Simulation summary

Compound	Space group	Case	Theory	Remark	Energy of formation [eV/atom]	experimental value
ZrTaPtZn	P4mm	-	r²SCAN	-	-0.37	-
Mg5Se4Te	I-4m2	-	PBE	-	-1.17	-
La2NiSiTe6	P4/mmm	-	r²SCAN	-	-0.62	-
AlGa3P3As	Cm	-	PBEsol	-	-0.42	-
trigonal LiCu$_3$In$_2$	P$\bar{3}$m1	-	PW91	doubtful: it includes the strain energy of another functional's geometry	0.05	-
monoclinic In$_2$Au$_3$Sn$_2$	C2/m	-	PET-OMat-S (machine-learned potential)	doubtful: it relaxed to a cell whose proportions differ from the given one's by over 8%	-0.15	-
Sn4WS2Se8	P3m1	-	LDA	doubtful: it includes the strain energy of another functional's geometry	-0.29	-
PtGe	F-43m	-	MACE-MPA-0 (machine-learned potential)	-	-0.22	PtGe (Pnma): formation enthalpy = -91 kJ/mol (by direct synthesis calorimetry)
cubic Ba$_2$PSbTe$_6$	Fm$\bar{3}$m	-	LDA	-	-0.53	-
monoclinic YScSi$_2$O$_7$	C2/m	C2 atomic arrangement with 67% mixed pairs	SevenNet-0 (machine-learned potential)	-	-3.23	-
tetragonal PtPd$_3$Si$_4$	P4mm	-	PBEsol	doubtful: it includes the strain energy of another functional's geometry	-0.59	-
orthorhombic EuMn$_2$CSi	Cmcm	-	PBE+U	-	-0.17	-